| Crystal | Space group | Case | Method | Remark | Result | measured |
|---|---|---|---|---|---|---|
| BaAg2S2 | P-3m1, no. 164 | - | MACE-MPA-0 (machine-learned potential) | - | volume per atom 25 A^3/atom | volume = 23.97 Å³/atom (diffraction) |
| lanthanum nickel carbide (LaNiC2) | - | (010) surface slab, slab thickness of about 9 Å, indexed in the ordered cell, C atoms nearest the surface replaced with Si | DFT-PBEsol | - | density of states N(E) averaged over approximately E_F ± 0.2 eV 0.600 states/eV per atom; spin polarization near the Fermi level -2.24 %; largest on-site spin moment 0.073 μB | - |
| PbSnSe2 | P1, no. 1 | Bi substitutional on Pb (site 1 of 3), 1 out of 6 | DFT-PBEsol | - | cell parameter a 4.234 Å; b 7.363 Å; unit-cell parameter c 11.32 Å; average nearest-neighbor distance at the 6-coordinate dopant site 2.987 Å; atomic volume change ΔΩ/Ω_0 0.449 % | - |
| FeNi2 (0 0 1) | P2/m, no. 10 | 6.0 Å slab | DFT-PBEsol | - | surface formation energy 2.5 J m⁻² | - |
| MnFe3 | P4/mmm, no. 123 | neutral Mn monovacancy, cell size N_atoms = 32 | DFT-PBEsol | - | mean outward displacement of first-shell atoms from the defect site -0.055 Å; maximum host-atom displacement Δr_max 0.056 Å | - |
| TiNbCN (11-20) | R3m, no. 160 | 4.6 Å slab | DFT-PBE | - | mean nearest-neighbor separation 2.090 Å; vertical distance between the film's topmost and bottommost nuclei 3.186 Å; smallest interatomic separation 2.034 Å | - |
| Pb3S2Se | P-3m1 | (11-20) surface, 4.2 Å film | DFT (LDA) | - | mean nearest-neighbor separation 2.687 Å; vertical distance between the film's topmost and bottommost nuclei 2.106 Å; smallest interatomic separation 2.666 Å | - |
| ordered Ga0.5Al0.5Sb | P3m1, no. 156 | neutral Sb on the Ga site (site 3 of 3), cell size N_atoms = 36 | hybrid DFT (HSE06) | - | largest on-site spin moment 0.000 μB | - |
| ordered Al0.25Ga0.75Sb | P-43m, no. 215 | neutral Al self-interstitial, 32-atom host supercell, chemical potentials taken from the elemental phases | optB88-vdW | doubtful: it includes the strain energy of another functional's geometry | defect formation enthalpy ΔH_f 2.2 eV | - |
| GaAlO3 | R32, no. 155 | neutral Al monovacancy, 40-atom host supercell, chemical potentials taken from the elemental phases | PET-OMat-S+D3(BJ) (machine-learned potential) | - | defect formation enthalpy ΔH_f 12.0 eV | - |
| Al3In3Ga2P2As6 | Pm, no. 6 | - | RPBE+D3 | - | electron band mass 0.08 m₀ | - |
| rutile-type ZrO2 | P42/mnm | N substituting for O, 1 in 16 | DFT-PBEsol | - | cell parameter a 4.870 Å; unit-cell parameter c 3.249 Å; average nearest-neighbor distance at the 3-coordinate dopant site 2.151 Å; atomic volume change ΔΩ/Ω_0 0.853 % | - |
| PtPdGeSi | Pmc2_1, no. 26 | neutral Pd monovacancy, 32-atom host supercell, chemical potentials taken from the elemental phases | DFT-PBE | - | defect formation enthalpy ΔH_f 1.8 eV | - |
| yttrium orthoaluminate (YAlO3) | R-3c, no. 167 | (11-20) face, 10.6 Å slab | DFT-PBEsol | - | calculated min. direct gap 3.989 eV | - |
| H2Al2SO3 | - | 2D sheet | HSE06@PBE | doubtful | IP 3.5 eV | - |
| InGa2PAs2 | P3m1, no. 156 | Zn substitutional on In, 1 out of 4 | DFT (r2SCAN) | - | cell parameter a 4.006 Å; unit-cell parameter c 9.988 Å; average nearest-neighbor distance at the 4-coordinate dopant site 2.404 Å; atomic volume change ΔΩ/Ω_0 -2.616 % | - |
| HgZnSeTe (11-20) | P3m1, no. 156 | 8.6 Å slab | SevenNet-l3i5 (machine-learned potential) | - | surface formation energy 0.1 J m⁻² | - |
| BaZnPF | P4/nmm, no. 129 | - | DFT-PBE | - | cell parameter a 4.180 Å; unit-cell parameter c 9.564 Å; mass per unit volume 5.023 g/cm3; mean nearest-neighbor separation 2.583 Å; smallest interatomic separation 2.521 Å | a = 4.156 Å (powder) |
| chalcopyrite copper aluminum disulfide (1 1 0) | I-42d, no. 122 | 3.8 Å slab | DFT-PBE | - | calculated min. direct gap 2.772 eV | bulk CuAlS2 (chalcopyrite, I-42d): band gap = 3.5 eV (direct) |
| NbMo3S8 | P-6m2, no. 187 | neutral S monovacancy (site 4 of 4), 36-atom host supercell, chemical potentials taken from the elemental phases | PET-OMat-S (machine-learned potential) | doubtful: it includes the strain energy of another functional's geometry | defect formation enthalpy ΔH_f 2.1 eV | - |
| RbLuOS | R3m | neutral Lu vacancy, 28-atom cell | DFT-PBE | - | mean outward displacement of first-shell atoms from the defect site 0.590 Å; maximum host-atom displacement Δr_max 0.595 Å | - |
| aluminium sulfide (Al2S3) | R-3c, no. 167 | (0001) face, 10.9 Å slab | WC | doubtful: it includes the strain energy of another functional's geometry | surface formation energy 0.2 J m⁻² | - |
| NaAg2CuI4 | P-42m, no. 111 | - | DFT (r2SCAN) | - | formation enthalpy -0.7 eV/atom | - |
| Mg3Au | P63/mmc | - | MACE-MPA-0 (machine-learned potential) | - | volume per atom 20 A^3/atom | volume = 19.72 Å³/atom (diffraction) |
| B2 ruthenium aluminide | Pm-3m, no. 221 | - | DFT (LDA) | - | density of states N(E) averaged over approximately E_F ± 0.2 eV 0.766 states/eV per atom; average band velocity magnitude at E_F 5.734 10⁵ m/s | - |
| ThGeO4 | I41/amd | (110) surface, 12.8 Å film | DFT-PBEsol | - | IP 7.1 eV | - |
| cubic Hf3N4 | I-43d | Ge substituting for N, 1 in 16 | DFT-PBEsol | - | substitution energy 7.1 eV | - |
| AgInSn (0 1 0) | Amm2, no. 38 | 5.2 Å slab | DFT (r2SCAN) | doubtful: it includes the strain energy of another functional's geometry | surface formation energy 0.6 J m⁻² | - |
| Ga2AlAsSb2 (11-20) | P3m1, no. 156 | 8.5 Å slab | PET-OMAD-S (machine-learned potential) | - | surface formation energy 0.5 J m⁻² | - |
| Mn3Ir | P6_3/mmc, no. 194 | - | DFT-PBE | doubtful: it includes the strain energy of another functional's geometry | formation enthalpy -0.1 eV/atom | - |
| ordered Al0.75In0.25N | Pm-3m, no. 221 | - | DFT-PBEsol | - | mass per unit volume 5.438 g/cm3; mean nearest-neighbor separation 2.126 Å; cell parameter a 4.252 Å; average bond length from Al to its 6 closest atoms 2.126 Å; average bond length from In to its 6 closest atoms 2.126 Å | - |
| LaCuO2 | - | (11-20) surface slab, about 8 Å thick, with aluminum in place of the outermost lanthanum | HSEsol | - | electron affinity χ 2.9 eV | - |